First-principles data

tetragonal Ni₃Fe in I4/mmm, with the lattice vectors of Ni₃Sn by GGA-PBEsol -> longitudinal sound velocity vl (polycrystalline) 4.726 km/s, polycrystalline shear wave velocity 2.780 km/s, θD^el 395.9 K [expt.: unstrained Ni3Fe (phase not stated): Debye temperature 400 K (calorimetric, approximate value, specific heat)]
tetragonal Ti₃Ir in P4/mmm by GGA-PBEsol -> longitudinal sound velocity vl (polycrystalline) 5.399 km/s, polycrystalline shear wave velocity 2.710 km/s, θD^el 366.5 K [expt.: Ti3Ir (Pm-3n): Debye temperature 239 K (polycrystal, calorimetric, T³ term of the low-temperature heat capacity)]
hexagonal CrS in P6₃/mmc by r²SCAN (remark: not the ground state) -> longitudinal sound velocity vl (polycrystalline) 5.328 km/s, polycrystalline shear wave velocity 2.460 km/s, θD^el 322.7 K
cubic TaPt₇ in Fm-3m by GFN1-xTB (tight binding) -> longitudinal sound velocity vl (polycrystalline) 3.562 km/s, polycrystalline shear wave velocity 1.258 km/s, θD^el 166.6 K
orthorhombic MnFe₃Co₃ in Fmm2 by GGA-PBEsol -> longitudinal sound velocity vl (polycrystalline) 6.242 km/s, polycrystalline shear wave velocity 3.276 km/s, θD^el 492.7 K
TaMnAl2 in P4/mmm by r²SCAN (remark: doubtful: it relaxed to a cell whose proportions differ from the given one's by over 8%) -> longitudinal sound velocity vl (polycrystalline) 5.455 km/s, polycrystalline shear wave velocity 3.174 km/s, θD^el 422.7 K
tetragonal NbMnNi₂ in I4/mmm by r²SCAN -> longitudinal sound velocity vl (polycrystalline) 5.653 km/s, polycrystalline shear wave velocity 2.961 km/s, θD^el 422.2 K
orthorhombic Co₂Pd₃Ni₃ in Pmmm by GGA-PBEsol -> longitudinal sound velocity vl (polycrystalline) 5.691 km/s, polycrystalline shear wave velocity 2.992 km/s, θD^el 433.6 K
cubic ZrFeRhTl in F-43m by MACE-MPA-0 (machine-learned potential) -> longitudinal sound velocity vl (polycrystalline) 4.225 km/s, polycrystalline shear wave velocity 2.041 km/s, θD^el 265.2 K
ScPtCuAl in F-43m by MACE-MPA-0 (machine-learned potential) -> longitudinal sound velocity vl (polycrystalline) 4.486 km/s, polycrystalline shear wave velocity 2.092 km/s, θD^el 280.5 K
cubic HfMnCoSn in F-43m, with the lattice vectors of TiMnCoSn by PET-OMat-S (machine-learned potential) -> longitudinal sound velocity vl (polycrystalline) 5.735 km/s, polycrystalline shear wave velocity 3.173 km/s, θD^el 436.8 K
cubic Y₄P₃Bi in Pm-3m by GGA-PBEsol -> longitudinal sound velocity vl (polycrystalline) 5.174 km/s, polycrystalline shear wave velocity 3.046 km/s, θD^el 348.0 K
monoclinic ordered Mn₂Pd₄Mg₀.₅Zn₀.₅Bi in C2/m by GGA-PBEsol -> longitudinal sound velocity vl (polycrystalline) 3.962 km/s, polycrystalline shear wave velocity 1.583 km/s, θD^el 212.6 K
A15 Nb₃Pt by MACE-MPA-0 (machine-learned potential) -> longitudinal sound velocity vl (polycrystalline) 5.355 km/s, polycrystalline shear wave velocity 2.844 km/s, θD^el 364.3 K
Cr2AuSe4 in Fd-3m by PET-OMat-S (machine-learned potential) -> longitudinal sound velocity vl (polycrystalline) 3.920 km/s, polycrystalline shear wave velocity 1.951 km/s, θD^el 234.0 K
cubic LiZrIrSn in F-43m by PET-OMat-S (machine-learned potential) -> longitudinal sound velocity vl (polycrystalline) 4.838 km/s, polycrystalline shear wave velocity 2.683 km/s, θD^el 345.6 K
RhZn7 in Fm-3m by GGA-PBEsol -> longitudinal sound velocity vl (polycrystalline) 4.617 km/s, polycrystalline shear wave velocity 2.252 km/s, θD^el 315.6 K
CdPtSn in F-43m, on the lattice of MgPtSn by MACE-MPA-0 (machine-learned potential) -> longitudinal sound velocity vl (polycrystalline) 3.440 km/s, polycrystalline shear wave velocity 1.358 km/s, θD^el 164.9 K
cubic FeIr₃ in Pm-3m, with the lattice vectors of UIr₃ by PET-OMat-S (machine-learned potential) -> longitudinal sound velocity vl (polycrystalline) 3.107 km/s, polycrystalline shear wave velocity 2.329 km/s, θD^el 292.2 K
FeCo2Ni in P4/mmm, on the lattice of WCo2Ni by GGA-PBEsol -> longitudinal sound velocity vl (polycrystalline) 5.589 km/s, polycrystalline shear wave velocity 3.027 km/s, θD^el 448.3 K
Ir7Ge in Fm-3m by SevenNet-l3i5 (machine-learned potential) -> longitudinal sound velocity vl (polycrystalline) 4.828 km/s, polycrystalline shear wave velocity 2.246 km/s, θD^el 308.6 K
cubic Er₃GaO in Pm-3m by MACE-MPA-0 (machine-learned potential) -> longitudinal sound velocity vl (polycrystalline) 3.984 km/s, polycrystalline shear wave velocity 2.238 km/s, θD^el 271.2 K
MoCu3Se4 in P-43m by PET-OMat-S (machine-learned potential) -> longitudinal sound velocity vl (polycrystalline) 3.266 km/s, polycrystalline shear wave velocity 1.935 km/s, θD^el 227.8 K
cubic Hf₃Pd in Pm-3n by PET-OMat-S (machine-learned potential) -> longitudinal sound velocity vl (polycrystalline) 3.445 km/s, polycrystalline shear wave velocity 1.480 km/s, θD^el 183.2 K